When gold monoselenide (AuSe) (C2/m) is calculated with rev-vdW-DF2, the atomic volume is 23 Å3/atom. In experiments on it, the volume is 23.02 Å³/atom (diffraction).
When neodymium hexaboride (NdB6) (Pm-3m) is calculated with PBE+D3, the atomic volume is 10 Å3/atom. When it is measured, the volume is 10.05 Å³/atom (diffraction).
We ran HSEsol on calcite-type vanadium borate (R-3c) and found that its atomic volume is 9 Å3/atom. As measured, it has a volume of 8.64 Å³/atom (diffraction).
We ran HSEsol on Ag2Nb(S2)(P2S6) (Pnma) and found that its atomic volume is 21 Å3/atom. In experiments on Ag2Nb(S2)(P2S6) (Pnma), the volume is 20.92 Å³/atom (diffraction).
When calcite-type FeBO3 (R-3c) is calculated with HSE, the atomic volume is 9 Å3/atom. As measured, it has a volume of 8.95 Å³/atom (diffraction).
We ran r²SCAN on kesterite copper zinc germanium sulfide (I-4) and found that its atomic volume is 19 Å3/atom.
When lillianite Pb3Bi2S6 is calculated with r²SCAN+D4, the atomic volume is 26 Å3/atom. Experiment gives Pb3Bi2S6 (Cmcm) a volume of 25.89 Å³/atom (diffraction).
We ran AM05 on Nb2CAs MAX phase and found that its atomic volume is 14 Å3/atom.
We ran PET-MAD (a learned potential that was trained on r²SCAN), at its own relaxed structure and not DFT's on Be2C (Fm-3m) and found that its atomic volume is 7 Å3/atom. When it is measured, the volume is 6.77 Å³/atom (diffraction).
When gallium tribromide (GaBr3) (P21/c) is calculated with HSE06+D3, the atomic volume is 31 Å3/atom. In the lab, it shows a volume of 32.76 Å³/atom (diffraction).
We ran vdW-DF-cx on Heusler Co2TiAl and found that its atomic volume is 12 Å3/atom.
We ran MS2 on orthorhombic heptachromium tricarbide and found that its atomic volume is 9 Å3/atom. As measured, it has a volume of 9.63 Å³/atom (diffraction).
We ran optB86b-vdW on hexagonal tungsten carbide and found that its atomic volume is 10 Å3/atom. Experimentally, it has a volume of 10.32 Å³/atom (diffraction).
We ran optB88-vdW on V2GeC (P63/mmc) and found that its atomic volume is 12 Å3/atom.
We ran r²SCAN+U on CaFeSi2O6 (C2/c) and found that its atomic volume is 11 Å3/atom. Experimentally, CaFeSi2O6 (C2/c) has a volume of 11.25 Å³/atom (diffraction).
We ran r²SCAN+D3 on A15 Mo3Ga and found that its atomic volume is 15 Å3/atom. In the lab, Mo3Ga (Pm-3n) shows a volume of 15.06 Å³/atom (30 K, diffraction).
When orthorhombic sodium tetrafluoroborate is calculated with r²SCANh, the atomic volume is 12 Å3/atom. In the lab, it shows a volume of 12.11 Å³/atom (diffraction).
When layered lithium cobalt oxide (R-3m) is calculated with r²SCAN+U, at 300 K with vibrations, the atomic volume is 8 Å3/atom. When it is measured, the volume is 8.06 Å³/atom (diffraction).
We ran r²SCAN on lutetium monosilicide (LuSi) (Cmcm) and found that its atomic volume is 20 Å3/atom.
When BaSn5 (P6/mmm) is calculated with optB88-vdW, the atomic volume is 31 Å3/atom.
When hexagonal lanthanum oxysulfide is calculated with vdW-DF-cx, the atomic volume is 19 Å3/atom. Experiment gives La2O2S (P-3m1) a volume of 19.70 Å³/atom (diffraction).
When anatase titanium dioxide (I41/amd) is calculated with revPBE, the atomic volume is 12 Å3/atom. In the lab, TiO2 (I41/amd) shows a volume of 11.37 Å³/atom (298 K, diffraction).
We ran r²SCAN+D3 on ThCr2Si2-type BaPd2As2 (I4/mmm) and found that its atomic volume is 21 Å3/atom.
We ran rVV10 on bcc potassium and found that its atomic volume is 68 Å3/atom. In the lab, it shows a volume of 71.77 Å³/atom (66 K, diffraction).
We ran SCAN on orpiment (arsenic trisulfide) and found that its atomic volume is 25 Å3/atom. In the lab, As2S3 (P21/c) shows a volume of 23.38 Å³/atom (diffraction).
We ran r²SCAN+rVV10 on thallium bismuth sulfide (TlBiS2) (R-3m) and found that its atomic volume is 27 Å3/atom. When it is measured, the volume is 26.59 Å³/atom (295 K, diffraction).
We ran r²SCAN+D4 on GdPd (Cmcm) and found that its atomic volume is 23 Å3/atom. In the lab, it shows a volume of 22.41 Å³/atom (diffraction).
We ran HSE06+D3 on hafnium indium carbide MAX phase and found that its atomic volume is 17 Å3/atom.
We ran GGA-PBEsol on Cr3C2 (Pnma) and found that its atomic volume is 9 Å3/atom. Experimentally, Cr3C2 (Pnma) has a volume of 8.98 Å³/atom (diffraction).
We ran r²SCAN+rVV10 on double perovskite Ba2CoWO6 and found that its atomic volume is 13 Å3/atom. When it is measured, the volume is 13.33 Å³/atom (diffraction).
We ran BLYP on geikielite (MgTiO3) (R-3) and found that its atomic volume is 11 Å3/atom. Experimentally, it has a volume of 10.25 Å³/atom (diffraction).
When D022 TiAl3 (I4/mmm) is calculated with optB86b-vdW, the atomic volume is 16 Å3/atom.